Computed values

Task: estimate the DFT-r2SCAN result for Ti<sub>3</sub>Ge in No. 221.
Answer: average DOS within approximately ±0.2 eV of the Fermi level 1.030 states/eV per atom, Drude plasma energy ħω_p averaged over directions 3.477 eV and ρ<sub>0λ</sub> averaged over transport directions 13.52 10⁻¹⁶ Ω m²

Task: estimate the rigid-ion Morse (force field) result for Mn<sub>3</sub>ZnO<sub>4</sub> in No. 215 (remark: not the ground state).
Answer: mean atomic volume 13.3 Å³/atom

Task: estimate the DFT-r2SCAN result for Zr<sub>3</sub>Ru<sub>3</sub>Ir<sub>3</sub>Al<sub>2</sub>In in No. 44.
Answer: mean atomic volume 16.0 Å³/atom

Task: estimate the DFT-r2SCAN result for AlCd in No. 164 (2/2 superlattice).
Answer: average DOS within approximately ±0.4 eV of the Fermi level 0.331 states/eV per atom

Q: What does TPSS give for TaTiNb4Si4 in P4/m (+1% biaxial strain in the (001) plane, other dimensions held)?
A: The average DOS within approximately ±0.2 eV of the Fermi level is 0.562 states/eV per atom.

Q: What does r2SCAN+D3(BJ) give for K2ThCu2S4 in C2/m (+1.5% biaxial strain in the (100) plane)?
A: The calculated smallest direct gap is 1.414 eV.
In the lab, unstrained K2ThCu2S4 (C2/m) shows a band gap of 2.17 eV (optical measurement).

Task: estimate the DFT-r2SCAN result for Sn2GeSi in R3m (+1.5% biaxial strain in the (0001) plane).
Answer: mean atomic volume 28.6 Å³/atom

Q: What does DFT (LDA) give for tetragonal BaTiN2 in P4/nmm, no. 129 (remark: doubtful)?
A: The electron effective mass m* is 0.23 m_e.